Crystal, Space group, Method, V/N [Å^3/atom], experimental value
CsBaAcCl6, P-6, PBE, 31.3, -
NaGaH4, Cmcm, r²SCAN, 13.7, volume = 13.32 Å³/atom (diffraction)
Y7Fe14Co8C, Fm-3m, r²SCAN, 15.5, -
Ni2NbIn, Fm-3m, r²SCAN, 14.5, -
La2MgSi2, P4/mbm, r2SCAN+rVV10, 25.3, -
Ca2SeBr2, P-3m1, r2SCAN+rVV10, 29.5, -
RbLuF4, P-3m1, HSE06, 16.8, -
Ca2LuSbO6, P21/c, PBE, 13.2, -
Y2NiRuO6, P21/c, r²SCAN, 11.2, -
CrAs2O7, P21/c, r2SCAN+U, 15.4, -
Na2CrTe2, Immm, r²SCAN, 34.0, -
MgNi2H3, I4/mmm, PBE, 8.0, -
UCoGa5, P4/mmm, PBE, 17.2, volume = 17.24 Å³/atom (diffraction)
Na2ZnH4, Fddd, PBE, 13.1, -
CsPuO4, P4/mbm, r²SCAN, 19.1, -
Zr6O, P-31m, r²SCAN, 20.5, -